KAgPbF6 (P312) by DFT-PBEsol (remark: without LO-TO splitting) => maximum zone-center phonon frequency (no LO-TO splitting) 465 1/cm
TiAg2CdS4 (I-4) by AM05 => calculated minimum direct band gap 1.441 eV
SnPb2MgSe2S2 (P2/m) by DFT-r2SCAN => crystal density 6.372 g/cm^3, mean nearest-neighbor separation 2.854 Å, cell length a 7.154 Å, b lattice parameter 4.156 Å, length of lattice vector c 7.211 Å, conventional-cell β 108.6 degrees
CdZnMgO3 (P1) by SOGGA => cell volume per atom 13.1 Å^3/atom
LaIrGe2Sn (I4mm) by DFT-PBEsol => cell volume per atom 21.3 Å^3/atom
Zn4HgCdS4Se2 (Cm) by DFT-HSE06 => cell volume per atom 22.7 Å^3/atom
H2AsPZrO6 (P3) by rVV10 (remark: doubtful) => orientationally averaged effective hole mass (harmonic average) 4.219 m_e
SO2 (P2_12_12_1), +4.5% shear strain between [001] and [010] by HSE06+D3 => calculated minimum direct band gap 4.771 eV, ΔE vs. the undeformed cell 0.753 meV/atom, τ_shear 0.299 GPa
LiCdPO4 (I-4) by DFT-r2SCAN => electron band mass 0.55 m_e
SrGeNb2O8 (C2/m), -3% biaxial strain in the (001) plane by N12 (remark: without LO-TO splitting) => maximum zone-center phonon frequency (no LO-TO splitting) 923 1/cm
AgTeF6 (Fm-3m) by HSEsol => calculated E_gap 0.00 eV
wurtzite CdS, -0.5% uniaxial strain along [1-100] by PET-OMat-S (machine-learned potential) => orientation-averaged phonon thermal conductivity at room temperature 14.83 W/(m·K), κ_ph(300 K) perpendicular to the c axis 14.25 W/(m·K), lattice thermal conductivity κ_L along c at room temperature 16.00 W/(m·K), direction-averaged lattice contribution to the thermal conductivity at room temperature with every element isotopically pure 15.54 W/(m·K); vs measured: unstrained CdS (P63mc): thermal conductivity = 20 W/(m K) (283 K, handbook value); unstrained CdS (greenockite, P63mc): thermal conductivity = 14 W/(m K) (in the basal plane); unstrained CdS (wurtzite, P63mc): thermal conductivity = 0.2 W/(cm K) (along c)
InNb4C2P (P-6m2) by DFT-r2SCAN => near-Fermi-level density of states (DOS, window half-width ≈ 0.2 eV) 0.420 states/eV per atom
GaYAg2Se4 (I-4) by WC => cell volume per atom 26.8 Å^3/atom
ZnMg2O3 (I4/mmm), +1.2% uniaxial strain along [110] by GW (G0W0 from r2SCAN) => calculated minimum direct band gap 5.750 eV
Zn7Se2S4Te (Cm) by DFT-r2SCAN => calculated E_gap 1.49 eV
Hg2SnGeP4 (I-4) by N12 => softest optical mode frequency at q = 0 (negative if unstable) 41.94 1/cm
ReK2RbO4 (I-4), at 5 GPa by GW (G0W0 from r2SCAN) => calculated E_gap 4.99 eV
KCuSe (Cmcm) by DFT-r2SCAN => softest optical mode frequency at q = 0 (negative if unstable) 31.10 1/cm
scheelite LuNbO4 (I41/a) by DFT-r2SCAN => static dielectric constant ε_0 20.4; vs measured: LuNbO4 (C2/c): static permittivity = 17.4 (ceramic, microwave frequency (GHz))
Ni5GeAs (P4/mmm) by DFT-PBEsol => calculated E_gap 0.00 eV
RaLi2SiS4 (I-42m) by DFT-r2SCAN => electron band mass 0.45 m_e
BiSbOS2 (P4/nmm) by r2SCAN+D3(BJ) => enthalpy of formation -0.77 eV/atom
Lu2In2GaN5 (R-3m) by TPSS => orientationally averaged effective hole mass (harmonic average) 0.648 m_e